* rhombohedral NiCoGe4 (R-3m): MACE-MPA-0 (machine-learned potential) volume 15.5 Å³/atom
* body-centered cubic niobium: MACE-MPA-0 (machine-learned potential) volume 18.2 Å³/atom [measured: volume 17.98 Å³/atom (diffraction)]
* RbLiS (P4/nmm): GGA-PBEsol volume 22.9 Å³/atom [measured: volume 23.67 Å³/atom (diffraction)]
* orthorhombic Co6VTa (Cmmm), 1 + 1 superlattice: MACE-MPA-0 (machine-learned potential) volume 11.8 Å³/atom
* cubic PtTiSi (F-43m): GGA-PBE volume 17.1 Å³/atom
* monoclinic BaAsBr (Cc): GGA-PBEsol volume 33.2 Å³/atom
* tetragonal Ba2TeSe (P4/nmm), 4 + 4 superlattice: CHGNet 0.3.0 (machine-learned potential) volume 41.3 Å³/atom
* MoWSi4 (P4/mmm), 1 + 1 superlattice: PET-OMAD-S (machine-learned potential) volume 13.3 Å³/atom
* trigonal NbTaCN (P3m1), 2 + 2 superlattice: GGA-PBEsol volume 10.7 Å³/atom
* monoclinic Si3Ge3Sn2 (Pc), 2 + 2 superlattice: MACE-MPA-0 (machine-learned potential) volume 25.1 Å³/atom
* monoclinic InGaScN3 (Pm), 1 + 1 superlattice: SevenNet-l3i5+D3(BJ) (machine-learned potential) volume 13.8 Å³/atom
* tetragonal SrBaF4 (P4/mmm), 1 + 1 superlattice: GGA-PBE volume 18.6 Å³/atom